## BaAl2O4 (space group P6322)
PET-MAD-S 1.6+D3(BJ) (machine-learned potential) results
V/N: 14.7 A^3/atom
experiment: volume = 14.88 Å³/atom (diffraction)

## Hf₂SnPtTe₈ (space group No. 156)
EV93 results
calculated band-gap energy: 0.00 eV

## Ni₂CuIn (space group No. 123)
HSE03 results
remark: without LO-TO splitting
highest-frequency Γ mode without LO–TO splitting: 235 1/cm

## PtSi₄C₄Sn (space group No. 156)
PBEsol results
V/N: 12.6 A^3/atom